Computed values

formula  symmetry  theory  heat of formation [eV atom⁻¹]  experiment
Ti2Ni  I4/mcm  DFT (PBE)  -0.28  Ti2Ni (Fd-3m): formation enthalpy = -75.8 kJ/mol (give or take 0.018, by solution calorimetry)
FeScIrO6  P42nm  r2SCAN+U  -1.89  -
NaFe(PO4)(OH)  P-1  r2SCAN+U  -2.09  -
TaMnFe  Cmcm  r2SCAN meta-GGA  -0.07  -
PaPd2Ga  Pnma  r2SCAN meta-GGA  -0.65  -
Na2FeRhO4  R-3m  r2SCAN+U  -1.61  -
Ag4SO4  I-4  r2SCAN+D4  -0.74  -
RbFePdF6  R-3m  r2SCAN+U  -2.34  -
SrZrF5  C2/c  r2SCAN meta-GGA  -3.88  -
FeCoRuGe  F-43m  DFT (PBE)  -0.13  -
SrPt(CN)4  I41/a  r2SCAN meta-GGA  -0.24  -
PbSnO2  Pc  r2SCAN+rVV10  -1.35  -
Mn2Pd4ZnGa  Cmmm  DFT (PBE)  -0.42  -
SrReN3  C2/c  DFT (PBE)  -0.53  -
Tl3Ag5Se4  Pm  DFT (PBE)  -0.19  -
Cd4GaSbTe4  R3m  r2SCAN+D3  -0.44  -